CoSnO3 in R-3 / r²SCAN / calculated energy gap: 1.0 eV
monoclinic AlY2BN4 in #8, P = 10 GPa / r²SCAN / electron effective mass m*: 0.45 m0
trigonal gallium aluminum nitride (GaAl2N3) in #156, [11-20], [1-100] shear strain component = +1.5% / r²SCAN / calculated Eg^dir: 3.493 eV [observed: GaAl2N3 (alloy, P63mc): band gap = 4.87 eV (film, optical transmittance and reflectance)]
Hf2VCN2 in P3m1 / GGA-PBEsol (remark: doubtful: it includes the strain energy of another functional's geometry) / ΔHf: -1.4 eV atom⁻¹
orthorhombic AlBN2 in #25, P = 3 GPa / r2SCAN+D3(BJ) / calculated Eg^dir: 3.025 eV
hexagonal close-packed Rh, +1.6% uniaxial deformation along [11-20] / GFN1-xTB (tight binding) / atomic volume: 14 Å3/atom [observed: unstrained Rh (Fm-3m): volume = 13.75 Å³/atom (diffraction)]
tetragonal hafnium selenide (HfSe2) in #137 / GGA-PBE / crystallographic density Dx: 7.734 g/cm^3 / average nearest-neighbor distance ⟨dNN⟩: 2.681 Å / a-axis lattice constant: 4.621 Å / c: 6.765 Å / avg. NN distance at the Se site (2 neighbors): 2.681 Å [observed: HfSe2 (P-3m1): density = 7.46 g/cm³]
rhombohedral In2SeS in #160 / PBE+D3 / ΔHf: -0.6 eV atom⁻¹